First-principles data

Formula & Symmetry & Case & Method & Remark & Result & lab value \\
\hline
Li2 Na1 P2 Y1 & #164 & - & r²SCAN+rVV10 & - & theoretical density 2.98 g/cc; energy relative to competing phases 9 meV per atom; cohesion energy 3.71 eV atom⁻¹ & - \\
In2W3O12 & Pbcn & - & r2SCAN & - & volume 19 Å³ per atom & volume = 18.38 Å³/atom (diffraction) \\
GaSi4As & P212121 & - & r²SCANh & without LO-TO splitting & highest Γ-point phonon frequency 492 cm⁻¹ & - \\
(101)-oriented Sb2 Sr1 Zn2 surface & #129 & - & r²SCAN+rVV10 & - & workfunction 3.1 eV & - \\
Be7 Cd2 Te10 Zn1 & #115 & - & r²SCAN+rVV10 & - & magnetization M 0.0 μB per atom & - \\
Al4 As4 Ca1 & #164 & - & r2SCAN & - & direction-averaged CLTE at 300 K (full QHA with r2SCAN) 7.5 10⁻⁶/K; absolute ratio of negative- to positive-Grüneisen mode contributions to thermal expansion at 300 K, calculated with r²SCAN 8 % & - \\
(110)-oriented Al1 O1 Sc3 surface & #221 & - & r2SCAN & - & workfunction 2.8 eV & - \\
La1 Zn2 & #191 & - & r2SCAN & - & magnetization M 0.1 μB per atom & - \\
tungsten sulfoselenide (WSeS) & #186 & - & HSE06+D3 & - & formation energy -0.8 eV atom⁻¹ & - \\
Ga2 In1 N3 & #9 & - & r²SCAN+rVV10 & - & aa component of the lattice thermal conductivity tensor at 300 K (BTE with r2SCAN force constants) 66.30 W m⁻¹ K⁻¹; lattice thermal conductivity along the b axis at 300 K (BTE, r2SCAN) 62.37 W m⁻¹ K⁻¹; r2SCAN BTE lattice thermal conductivity along c at 300 K 67.24 W m⁻¹ K⁻¹; Λ$_{50}$ at 300 K (phonon BTE, r2SCAN) 375.5 nm; κ$_{L}$ (avg., isotopically pure, 300 K, r2SCAN-BTE) 69.00 W m⁻¹ K⁻¹; Γ$_{4ph}$/Γ$_{total}$ of heat-carrying phonons at 300 K (r2SCAN, BTE) 3.9 % & - \\
V3W & Fm-3m & (111) surface & r2SCAN & - & surface energy σ 2.8 J/m2 & - \\
Mg1 N6 Zr4 & #5 & - & HSE06 & - & volume 13 Å³ per atom & - \\